Co3NiSi8 in R-3m (+2% biaxial strain in the (10-10) plane) was studied in PET-OMat-S (machine-learned potential), where its mean atomic volume equals 13 A^3/atom.
W3MoN4 in Pmm2 (+1.6% biaxial strain in the (100) plane) was studied in PBE, where its mean atomic volume equals 11 A^3/atom.
GeSnO4 in P-3m1, no. 164 (at 2 GPa) was studied in PBE, where its mean atomic volume equals 25 A^3/atom.
Within r2SCAN, A15 V3Ge in Pm-3n, no. 223 is found to have a mean atomic volume of 13 A^3/atom. In experiments on it, the volume is 13.61 Å³/atom (diffraction).
Within PBE, WTiO4 in Cmmm, no. 65 is found to have a mean atomic volume of 11 A^3/atom.
rock-salt HfC (-1% uniaxial strain along [001]) was studied in TPSS, where its mean atomic volume equals 12 A^3/atom.
Ba2ZrTiO6 in Fm-3m was studied in PBEsol, where its mean atomic volume equals 14 A^3/atom.
Within PBE+U, MnB3O6 in Ibam is found to have a mean atomic volume of 10 A^3/atom.
Ti2V4TaNbSi8 in Amm2, no. 38 (-1.6% uniaxial strain along [100]) was studied in PBEsol, where its mean atomic volume equals 14 A^3/atom.
Within PBEsol, In in Im-3m, no. 229 is found to have a mean atomic volume of 26 A^3/atom. Measurements on In (I4/mmm) find a volume of 26.14 Å³/atom (diffraction).
Within SevenNet-l3i5 (machine-learned potential), HfTiN2 in P-6m2, no. 187 is found to have a mean atomic volume of 11 A^3/atom.
Within GFN1-xTB (tight binding), Ga6P5As in Pmm2, no. 25 is found to have a mean atomic volume of 23 A^3/atom.
Sb2O3 in P-3m1, no. 164 (at 3 GPa) was studied in PET-OMat-S+D3(BJ) (machine-learned potential), where its mean atomic volume equals 14 A^3/atom. When Sb2O3 (Fd-3m) at ambient pressure is measured, the volume is 17.34 Å³/atom (diffraction).
Within GFN1-xTB (tight binding), rock-salt VC in Fm-3m, no. 225 (at 10 GPa) is found to have a mean atomic volume of 8 A^3/atom. When VC (Fm-3m) at ambient pressure is measured, the volume is 9.14 Å³/atom (diffraction).
KLaZr2O6 in Pmm2, no. 25 was studied in PBE, where its mean atomic volume equals 14 A^3/atom.
MgLi2 in Fd-3m, no. 227 (+1% biaxial strain in the (001) plane) was studied in LDA, where its mean atomic volume equals 19 A^3/atom.
BaMg2Bi2 in P-3m1, no. 164 (+1.5% biaxial strain in the (0001) plane) was studied in PBE+D3(BJ), where its mean atomic volume equals 34 A^3/atom. As measured, unstrained BaMg2Bi2 (P-3m1) has a volume of 33.63 Å³/atom (diffraction).
Within PET-OMat-S+D3(BJ) (machine-learned potential), Cd4SSeTe2 in R3m, no. 160 (+3% biaxial strain in the (0001) plane) is found to have a mean atomic volume of 32 A^3/atom.
Within PBE, CaMgF4 in Cmc21 is found to have a mean atomic volume of 13 A^3/atom.
Within PBEsol, PtNiGeSi in Pmc21, no. 26 is found to have a mean atomic volume of 14 A^3/atom.
Within PET-OMat-S (machine-learned potential), Ag8Cu7Al in P3m1, no. 156 is found to have a mean atomic volume of 15 A^3/atom.
InCu7O4 in R-3m, no. 166 (at 8 GPa) was studied in PBE, where its mean atomic volume equals 13 A^3/atom.
Within MACE-MPA-0 (machine-learned potential), Zr2Ag in I4/mmm, no. 139 is found to have a mean atomic volume of 21 A^3/atom. As measured, it has a volume of 21.08 Å³/atom (diffraction).
PtZnOSe in R3m was studied in PET-OMat-S (machine-learned potential), where its mean atomic volume equals 16 A^3/atom.
Cs2AgSbCl6 double perovskite in Fm-3m, no. 225 (+1.5% biaxial strain in the (001) plane) was studied in PET-OMat-S (machine-learned potential), where its mean atomic volume equals 32 A^3/atom. In the lab, unstrained Cs2AgSbCl6 (Fm-3m) shows a volume of 30.32 Å³/atom (213 K, diffraction).
WMoO6 in P4mm, no. 99 was studied in PW91, where its mean atomic volume equals 14 A^3/atom.
Within CHGNet 0.3.0+D3(BJ) (machine-learned potential), LiNbO3 in C2/m, no. 12 is found to have a mean atomic volume of 12 A^3/atom. When LiNbO3 (R3c) is measured, the volume is 10.61 Å³/atom (293 K, diffraction).
Within LDA, β-tin Si is found to have a mean atomic volume of 15 A^3/atom. Measurements on Si (Fd-3m) find a volume of 20.02 Å³/atom (300 K, diffraction).
Within GFN1-xTB (tight binding), Ti4HfCN4 in R3m (-1.5% biaxial strain in the (0001) plane) is found to have a mean atomic volume of 9 A^3/atom.
pyrochlore Cd2Ta2O7 (+1.5% biaxial strain in the (001) plane) was studied in CHGNet 0.3.0 (machine-learned potential), where its mean atomic volume equals 13 A^3/atom. Measurements on unstrained Cd2Ta2O7 (Fd-3m) find a volume of 12.71 Å³/atom (diffraction).
WNbS4 in P-6m2, no. 187 was studied in PBE+D3(BJ), where its mean atomic volume equals 18 A^3/atom.
Within PET-MAD-S 1.6 (machine-learned potential), CuPt-ordered Ga2PAs in R3m is found to have a mean atomic volume of 21 A^3/atom.